Formula	Symmetry	System	Method	Remark	Result	measured
La-Lu-Ag compound LaLuAg<sub>2</sub>	Fm-3m	-	r2SCAN meta-GGA	-	total magnetic moment per atom 0.00 μB per atom	-
CLa<sub>3</sub>O<sub>2</sub>	P-3m1	-	r2SCAN+rVV10	-	heat of formation -2.18 eV atom⁻¹	-
F<sub>6</sub>PbSi	R-3m	-	HSE06+D3	-	mean atomic volume 12.0 Å³/atom	-
PdAs2	Pa-3	-	r2SCAN meta-GGA	-	volumetric mass density 7.77 g/cm3; energy above the convex hull of competing phases -101 meV atom⁻¹; atomization energy per atom 3.63 eV atom⁻¹; Fermi-level density of states 0.15 per eV per atom	density 7.93 g/cm³ (pyrite, single crystal, calculated from the measured unit cell)
H<sub>3</sub>CO–Si–CH<sub>2</sub>–Si(O)(O)–OH surface dimer	-	-	DFT (PBE)	-	strain plus steric repulsion energy 0.74 eV per dimer; ionisation energy 4.22 eV	-
alpha-CsI<sub>3</sub>Pb(1 0 0) slab	-	different surface termination	r2SCAN+rVV10	perhaps lowered by a distortion	E<sub>surf</sub> 0.17 J/m²	-
HfO2: monoclinic HfO2 with 2 N added and 1 O removed, in charge state −2, structure 24a362	-	-	our DFT code (PBEsol)	-	total energy change from the initial state -2.52 eV	-
rhodium gallium germanide (Rh<sub>3</sub>Ga<sub>5</sub>Ge<sub>2</sub>)	I-43m	(1 1 0) surface	learned potential, on a structure that it relaxed and DFT didn't	-	carbon adsorption energy predicted by a machine-learning interatomic potential on a structure optimised by the potential rather than by DFT 2.66 eV; MLIP adsorption energy of CH<sub>3</sub> at the MLIP-relaxed geometry, without DFT relaxation 0.42 eV; MLIP adsorption energy of C relative to that of CH<sub>3</sub> (MLIP-relaxed structure, no DFT relaxation) 2.24 eV	-
+2% strained Pt(111) at 100 Pa and 400 °C	-	-	RPBE	-	lowest ΔE for place exchange with the second layer 0.00 eV; activation barrier for OH + H 0.30 eV	-
Sn in the Cu matrix at 425 °C	-	-	PBEsol energies in the five-frequency model	-	solute diffusion activation energy 1.80 eV	-
−1% strained Au(111) with a surface layer of Pd and a subsurface layer of Rh	-	-	VASP (RPBE)	-	d-band centre position E<sub>d</sub> -1.71 eV; lowest ΔE for place exchange with the second layer -0.08 eV; offset of OH above the linear scaling relation -0.14 eV; overpotential for the oxygen reduction reaction 1.11 V	-
CaO<sub>6</sub>Sr<sub>2</sub>Te	P2<sub>1</sub>/c	-	a hybrid's calculation of manganese's light (HSE06 ΔSCF on r2SCAN+U's structure, scaled to measurement)	-	luminescence energy of divalent manganese 2.25 eV	-
gallium titanium vanadium oxide (GaTi<sub>2</sub>VO<sub>8</sub>)	Cmcm	-	r2SCAN+rVV10	-	heat of formation -2.85 eV atom⁻¹	-
K-Ca-Bi compound KCaBi	Pnma	-	r2SCAN meta-GGA	-	volumetric mass density 4.20 g/cm3; energy above the convex hull of competing phases -64 meV atom⁻¹; atomization energy per atom 2.62 eV atom⁻¹	-
GaInAs<sub>2</sub> on −0.4%-strained GaAs (cation first)	-	-	DFT (PBEsol)	-	barrier strain magnitude 4.02 %	-
Pd/Rh(111) at −1.3% strain	-	-	RPBE	-	d-band centre position E<sub>d</sub> -2.22 eV; lowest ΔE for place exchange with the second layer 0.55 eV; offset of OH above the linear scaling relation 0.11 eV	-
Ca3Au2Si2	Imm2	-	r2SCAN meta-GGA	-	total magnetic moment per atom 0.00 μB per atom	-
neutral charge state of OV in 3C-SiC under an applied strain of (+1.5, −0.5, 0)%	-	-	ΔSCF r2SCAN	-	zero-phonon line (ZPL) 1.082 eV	-
BaN<sub>2</sub>Si(0 1 0) slab	Cmce	-	r2SCAN+rVV10	-	IP 1.74 eV	-
BaPd5	P6/mmm	-	BEEF-vdW	-	volumetric mass density 9.04 g/cm3; Fermi-level density of states 1.03 per eV per atom	density 9.66 g/cm³ (CaCu5 type, X-ray density, X-ray powder diffraction)
strontium bismuth tantalum oxide (SrBiTaO<sub>6</sub>)	P312	-	DFT (PBE)	-	heat of formation -2.14 eV atom⁻¹	-
C: diamond with 1 S, 2 Si and 1 H added, and 3 C removed, in charge state −1, structure 2de378	-	-	our DFT code (PBEsol)	-	total energy change from the initial state -5.84 eV	-
gamma-FeSi<sub>2</sub>(1 1 1) slab	-	-	DFT (PBE)	-	vacuum work function 4.99 eV	FeSi2 (Cmce): work function 4.7 eV (film, ultraviolet photoelectron spectroscopy)
palladium gold titanium oxide (PdAu<sub>2</sub>TiO<sub>6</sub>)	C2/m	-	rev-vdW-DF2	-	volumetric mass density 7.75 g/cm3; energy above the convex hull of competing phases 165 meV atom⁻¹	-